Crystal  Space group  Functional  Atomic volume [Å^3/atom]  observed
Na2Bi4O7  C2/c  DFT-r2SCAN  19.2  -
Mo3I8  P2_1/c  r2SCAN+U+rVV10  35.5  -
Al7Cu5Zr  Imm2  DFT-r2SCAN  14.1  -
Y5NiSe4  I4/m  DFT-r2SCAN  23.9  -
Ti3Ta2B6  Cmmm  DFT-r2SCAN  10.2  -
MnGe3I8  R-3m  r2SCAN+U+rVV10  35.3  -
Ir2V2GeSi  Pm  DFT-r2SCAN  15.9  -
HoAuSn  F-43m  DFT-r2SCAN  24.6  volume = 24.22 Å³/atom (diffraction)
WCs2O4  C2/m  DFT-r2SCAN  23.4  -
Y6SiTe5  C2/m  r2SCAN+rVV10  28.5  -
PdP3O9  Cc  DFT-r2SCAN  12.4  -
NiTa4B  P4/mcc  DFT-r2SCAN  14.5  -
Ag2AuGeTe4  I-42m  r2SCAN+rVV10  30.2  -
GaPt2  P6_3/mmc  DFT-r2SCAN  15.0  GaPt2 (Pmma): volume = 14.74 Å³/atom (diffraction)
CoMg2Y2  C2/c  DFT-r2SCAN  24.2  -
Zn4Cu4Pd  I4/mmm  DFT-r2SCAN  12.8  -
Zr8La  I4/mmm  DFT-r2SCAN  24.3  -
beta-SnAg8Se6  -  DFT-r2SCAN  23.2  volume = 22.80 Å³/atom (diffraction)
LaCoIn  Pnma  DFT-r2SCAN  23.1  -
CsPbBF4Cl2  P-4m2  DFT-r2SCAN  22.2  -
Y4BiAs3  P63/mmc  r2SCAN+rVV10  26.0  -
Tl3HgZn2F9  P-3m1  DFT-r2SCAN  15.3  -
α-CsCl  Pm-3m  r2SCAN+rVV10  34.1  volume = 35.04 Å³/atom (diffraction)
AuK2As  Cmcm  r2SCAN+rVV10  28.6  -